DFT results

CsNa<sub>2</sub>VO<sub>4</sub> (space group I-42m, no. 121)
functional: DD-RSH-CAM
calculated direct band gap: 7.740 eV

Mn3As2O8 (space group P-1)
functional: HSE06
remark: not the ground state
atomic volume: 13 Å³ per atom
lab value: Mn3As2O8 (P21/c): volume 13.09 Å³/atom (296 K, diffraction)

Mn3PtPdNi7 (space group Pmmm), at 6 GPa
functional: WC
average DOS within approximately ±0.4 eV of the Fermi level: 1.061 states/eV per atom
spin polarization near E<sub>F</sub>: 9.80 %
maximum atom-resolved spin moment: 3.181 μB

AgTiTe<sub>2</sub> (space group Cm, no. 8)
functional: r2SCAN
atomic volume: 26 Å³ per atom

V<sub>4</sub>TiSSe<sub>9</sub> (space group P3m1, no. 156)
functional: r²SCAN+rVV10
remark: doubtful: the result may have an error that comes from the set-up or the analysis
elastic tensor component C<sub>11</sub>: 88.65 GPa
elastic tensor component C<sub>12</sub>: 59.09 GPa
elastic tensor component C<sub>44</sub>: -136.9 GPa

B-Ta<sub>2</sub>O<sub>5</sub>, -2% (100) biaxial strain
functional: GW (G0W0@HSE06)
calculated direct band gap: 5.203 eV
lab value: unstrained Ta2O5 (Amm2): band gap 4.0 eV (powder, diffuse reflectance)

SrH2F4 (space group Fddd), on the lattice of CaH2F4
functional: GLLB-SC
remark: doubtful
hole effective mass (harmonic mean over directions): 3.374 m_e

W2Mo4AlGa (space group P-1), P-1 order
functional: HSE06
remark: doubtful: it includes the strain energy of another functional's geometry
relative energy vs. Pmmm ordering: -0.777 meV/atom

Ca<sub>2</sub>Sc<sub>2</sub>O<sub>5</sub> (space group C2/m, no. 12)
functional: HSE06
calculated direct band gap: 5.251 eV

SrCa3SiGe (space group Pm)
functional: MACE-MPA-0+D3(BJ) (machine-learned potential)
atomic volume: 28 Å³ per atom

Sr3MgO4 (space group Pm-3m)
functional: HSE03
calculated energy band gap: 3.2 eV

C<sub>15</sub>H<sub>15</sub>N<sub>3</sub>O<sub>2</sub> (space group P-1, no. 2), under 3 GPa pressure
functional: r²SCAN+D3(BJ)
m<sub>e</sub>*: 2.16 m_e